Computed values

formula, space group, case, functional, remark, result, experimental value
MgO, P4/mmm, -, LDA, -, calculated energy band gap 1.9 eV, "MgO (rock salt, Fm-3m): band gap 7.83 eV"
1T-zirconium diselenide, P-3m1, -, LDA, doubtful: it includes the strain energy of another functional's geometry, total-energy difference E − E_P21/c -47.22 meV/atom, -
molybdenum ditelluride, -, "isolated sheet, in-plane ε_xx = ε_yy = +0.5%", HSE06, -, "calculated direct gap E_g,dir 1.692 eV", -
lanthanum scandium aluminum oxide La2ScAlO6, P4/mmm, under 10 GPa pressure, PBEsol, -, relative volume change -4.658 %, -
barium lead titanium oxide BaPbTi2O6, P4/mmm, -, PBE, -, calculated energy band gap 1.8 eV, -
tungsten niobium carbide WNbC, R3m, -, PET-MAD-S 1.6 (machine-learned potential), -, lowest optical phonon frequency at Γ (imaginary shown as negative) 142.6 1/cm, -
chromium titanium hafnium nitride CrTi2HfN4, Pmmm, -, MACE-MPA-0 (machine-learned potential), -, V/N 10 Å³ per atom, -
WMoS2Te2, P-6m2, -, rev-vdW-DF2, -, enthalpy of formation -0.5 eV atom⁻¹, -
A-type gadolinium oxide, -, -, PBE, -, V/N 14 Å³ per atom, Gd2O3 (Ia-3): volume 15.70 Å³/atom (diffraction)
CaF2-type cobalt disilicide, -, -, CHGNet 0.3.0 (machine-learned potential), -, V/N 13 Å³ per atom, volume 12.87 Å³/atom (diffraction)
SnGeSi2S8, P3, -, PBE, -, enthalpy of formation -0.2 eV atom⁻¹, -
CsFe4O5F, C2/m, -, r²SCAN, -, net magnetic moment μ 0.0 μB/atom, -
Cu2OSe, P-4m2, +6.75% shear strain between [100] and [001], PBE, -, calculated energy band gap 0.0 eV, -
scandium aluminum nitride ScAl3N4, Pm, -, PBEsol, -, V/N 11 Å³ per atom, -
K2PtCl6-type rubidium hafnium chloride, -, -, PBE, -, calculated energy band gap 4.2 eV, -
lithium iron niobium oxide LiFeNbO4, Imma, -2.4% axial strain in the [100] direction, LDA, -, lattice parameter along the a axis 5.667 Å; lattice parameter b 6.093 Å; unit-cell edge length c 8.588 Å; ρ 4.920 g/cm3; nearest-neighbor distance averaged over all atoms 1.969 Å; shortest Li nearest-neighbour distance 1.952 Å, -